Simulation summary

crystal, space group, case, functional, remark, theoretical electronic band gap [eV], measured
Cs2Pb2Cl3I3, Pmm2, -, HSE06@PBE, -, 2.4, -
VW2NbS8, Pmm2, -0.75% biaxial strain in the (010) plane, PBE+D3(BJ), -, 0.0, -
Cu2GeO4, I-42m, -, HSE06 hybrid DFT, -, 0.0, -
CaCl2 (calcium dichloride), Fm-3m, "+2.25% shear, axes [110] and [001]", HSE06@PBE, -, 6.4, "unstrained CaCl2 (Pnnm): band gap = 10.5 eV (single crystal, XPS and quantum yield)"
Sn3Zn5Se7Te, Pm, -, TASK, -, 2.3, -
HfZr3C4, P4/mmm, -, r2SCAN meta-GGA, -, 0.0, -
Sr2SeCl2, Ibam, -, HSE06@PBE, -, 3.7, -
Ge2OF5, C2/m, -, HSE06@PBE, -, 4.8, -
Sr4AlNbO8, C2/m, -, DFT (PBE), -, 2.4, -
Sn3SeTe2, P-3m1, -1.5% biaxial strain in the (0001) plane, DFT (PBEsol), -, 0.0, -
HfPtS4, P2/m, uniaxial strain ε = -3% along [001], GW (G0W0@PBE), -, 1.4, -
WSSe, P-3m1, "+2% strain along [11-20], no Poisson relaxation", MS2, -, 0.8, "WSSe (P3m1): optical gap = 1.9 eV (film, 1 layer, 0 K, photoluminescence)"
c-zirconium oxide, -, -, rSCAN, -, 3.9, "band gap = 5.8 eV (cubic fluorite, indirect)"
PbSiGe2, P-4m2, uniaxial strain ε = -1.2% along [100], DFT-LDA, -, 0.0, -
Ga2AsBi, P-4m2, at the lattice parameters of Ga2AsSb, RPBE, -, 0.0, -
orthorhombic SrSnO3, Pnma, -, DFT (PBE), -, 1.7, band gap = 4.1 eV
Sn3Ge5Se7Te, Pm, -, PBE0@PBE, -, 1.6, -
Se3Cl2, P2_1/c, uniaxial strain ε = +1.2% along [100], HSE06@PBE, -, 2.4, -
ordered Ge0.5Sn2.5N4, Pm, -, DFT (PBE), doubtful: the gap is so narrow that the bands may be crossed or inverted, 0.1, -
ordered Sn0.5Ge0.5O2, Cmmm, -, GW (G0W0@PBE), -, 2.1, -
SrPbZrTiO6, I-4, -, DFT (PBE), -, 2.5, -
ordered Ge0.25Si0.75O2, C2, "-2.4% strain along [100], no Poisson relaxation", DFT (PBEsol), -, 4.6, -
TiSiO4, P-6m2, -0.5% uniaxial strain along [11-20], AM05, -, 3.8, -
ordered Mg0.5Zn0.5F2, P-42_1m, -, HSE06 hybrid DFT, -, 7.1, -
cubic perovskite strontium hafnium oxide, -, under 2 GPa pressure, HSE06@PBE, -, 5.5, "SrHfO3 (cubic perovskite, Pm-3m) at ambient pressure: band gap = 6.1 eV"
SrCaHfSnO6, F-43m, at the lattice parameters of BaCaHfSnO6, DFT-LDA, -, 3.6, -
Sn3GeSi2N8, Pm, "(001) biaxial strain, ε = +1%", DFT (PBE), -, 1.0, -
alpha-quartz GeO2, P3221, -, PBE0, -, 6.1, "band gap = 6.6 eV (hexagonal, quartz type)"
epsilon-indium(II) selenide, P-6m2, "(0001) biaxial strain, ε = +1.5%", PBE+D3(BJ), doubtful: the gap is so narrow that the bands may be crossed or inverted, 0.0, "unstrained InSe (P-6m2): band gap = 1.31 eV (4 K, near-band-edge photoluminescence peak)"
In3AlP2As2, R3m, -, DFT (PBE), -, 0.3, -
SnSi2, Imm2, "+3.38% shear, axes [010] and [001]", rev-vdW-DF2, -, 0.3, -
ordered Cd0.875Mg0.125Se, P3m1, -, HSE06@PBE, -, 1.5, -